Simulation summary

At the SevenNet-l3i5+D3(BJ) (machine-learned potential) level, NaBiO3 (R-3c) shows a bulk modulus of 103 GPa.
According to r2SCAN, the (001) surface of rock-salt ZrN (Fm-3m) (4.6 Å film) has a surface energy of 1.6 J/m².
According to mBJ, a N-for-O substitution (site 3 of 4) in Y2TaNbO8 (P2, #3) (dopant: N, 12.5%) has a total magnetic moment per cell of 1 Bohr magnetons and a max. atomic spin moment ms of 0.540 Bohr magnetons.
According to optB88-vdW, titanium mononitride (I4/mmm, #139) (biaxially strained by +2.25% in the (001) plane) has a mean density of states in a window of roughly ±0.4 eV centred on EF of 0.460 states/eV per atom.
At the PBE level, a neutral Ge-on-Zr antisite defect (site 1 of 2) in Zr2GeSiO8 (I-4, #82) (24-atom simulation cell) shows a computed widest gap in the density of states around EF of 1.979 eV and a computed energy gap between occupied and unoccupied states of 1.979 eV.
At the PBE level, Ru3Pt (Pm-3m, #221) shows a mean density of states in a window of roughly ±0.2 eV centred on EF of 0.990 states/eV per atom and an average band velocity magnitude at EF of 6.143 10⁵ m/s.
According to HSE06, Cs substituting for Ba in BaCaTi2O6 (Amm2) (1 in 4) (remark: doubtful: the run may have ended in a false, metastable or unconverged electronic or spin state) has a computed widest gap in the density of states around EF of 3.686 eV, a total magnetic moment per cell of 0.003 Bohr magnetons and a max. atomic spin moment ms of 0.000 Bohr magnetons.
According to rev-vdW-DF2, a sheet of InSbSeTe2 (R3m) (1 layer) has a computed minimum direct energy gap of 0.607 eV.
At the PET-MAD-S 1.6 (machine-learned potential) level, TiPdSi2 (P21/m) shows a min. optical phonon freq. at Γ (imag. as negative) of 74.93 cm-1.
At the revPBE+D3(BJ) level, a neutral C self-interstitial in LiC (Immm, #71) (32-atom simulation cell, C-rich chemical potentials) (remark: doubtful: it includes the strain energy of another functional's geometry) shows a ΔEf of 2.0 eV.
According to rev-vdW-DF2, a (001) slab of tetragonal PWO (film 9.0 angstroms in thickness) (remark: doubtful: it includes the strain energy of another functional's geometry) has a surface energy of 0.5 J/m².
According to Stillinger-Weber (force field), zincblende gallium(III) nitride (F-43m, #216) has a cell volume per atom of 11 Å³/atom. As measured, GaN (P63mc) has a volume of 11.52 Å³/atom (diffraction).
At the PBEsol level, a (11-20) slab of potassium lutetium sulfide (R-3m, #166) (film 8.0 angstroms in thickness) shows a computed minimum direct energy gap of 2.568 eV.
According to PET-MAD-S 1.6 (machine-learned potential), a (010) slab of ordered AlP0.5Sb0.5 (Cm, #8) (film 8.3 angstroms in thickness) has a surface energy of 0.7 J/m².
At the HSE06 level, the (11-20) surface of Mg2ZnO3 (P-3m1) (9.0 Å film) shows a computed minimum direct energy gap of 2.946 eV.
At the r2SCAN level, cubic LAO (Pm-3m, #221) shows a lattice parameter a of 3.784 Å, a mass density of 6.557 g/cm^3, a mean nearest-neighbor separation of 2.049 Å and an average distance from La to its 12 nearest neighbors of 2.675 Å. In experiments on it, a = 3.792 Å (cubic, cubic cell). In experiments on LaAlO3 (pseudocubic perovskite, R-3c), the density is 6.51 g/cm³ (single crystal, 298 K).